r²SCAN predicts that the lanthanum magnesium germanide LaMg5Ge2 (Immm, orthorhombic) has a second-order elastic constant C11 of 111 GPa, a second-order elastic constant C12 of 20.3 GPa, a second-order elastic constant C13 of 32.3 GPa, a second-order elastic constant C22 of 98.6 GPa, a second-order elastic constant C23 of 30.1 GPa and a second-order elastic constant C33 of 113 GPa.
r²SCAN gives Ca2CoIn8 intermetallic (P4/mmm, tetragonal) a N(EF) of 0.38 per eV per atom.
r²SCAN+rVV10 predicts that BiSrBa2Na3Sb2 (Amm2, orthorhombic) has an average Bader charge of Na of 0.77 e, an average Bader charge of Ba of 1.24 e, an average Bader charge of Sr of 1.38 e, an average Bader charge of Bi of -2.09 e and an average Bader charge of Sb of -2.04 e.
r²SCAN+rVV10 gives the potassium bismuth selenide K8Bi2Se (Immm, orthorhombic) a formation energy of -0.70 eV atom⁻¹.
r²SCAN gives SrYZn4 (P6/mmm) an absorption cross section per particle volume (C_abs/V) for a small sphere immersed in water, 400 to 700 nm of 24 μm²/μm³ and an absorption cross section per particle volume (C_abs/V) for a small sphere immersed in water, 700 to 1350 nm of 5.2 μm²/μm³.
r²SCAN predicts that TlV3O8 (P21/m) has an electric field gradient Vzz at Tl of -9.28 ×10²¹ V/m² and a Tl-site field-gradient asymmetry parameter of 0.31.
HSE gives the beryllium aluminum fluoride BeAlF5 (C2/c, monoclinic) a calculated bandgap energy of 10.67 eV.
r²SCAN predicts that the sodium silver copper fluoride Na3Ag3CuF8 (C2/m, monoclinic) has a distance between the nearest copper and fluorine atoms of 1.93 angstrom, a distance between the nearest sodium and fluorine atoms of 2.23 angstrom and a distance between the nearest silver and fluorine atoms of 2.38 angstrom.
r²SCAN predicts that Pr2MgIrO6 (P21/c) has a total magnetic moment μ_tot excluding 4f electrons of 1 μB per formula unit and a μ₀M (excl. 4f moments) of 0.095 T.
r²SCAN predicts that the strontium titanium hydride SrTiH5 (Pnma, orthorhombic) has a distance between the nearest titanium and hydrogen atoms of 1.86 angstrom and a distance between the nearest strontium and hydrogen atoms of 2.47 angstrom.
r²SCAN predicts that Ba6Rh2PtAu intermetallic (R3, rhombohedral) has a mean Bader basin volume V_Bader of Ba of 34.7 Å^3, a mean Bader basin volume V_Bader of Rh of 43.8 Å^3, a mean Bader basin volume V_Bader of Pt of 43.9 Å^3 and a mean Bader basin volume V_Bader of Au of 46.9 Å^3.
HSE gives Bi2Hg3S2Cl8 (C2/m) a calculated bandgap energy of 4.04 eV. Experiment gives Bi2Hg3S2Cl8 (C2/m) an optical gap of 3.26 eV (at an unstated temperature, by optical measurement).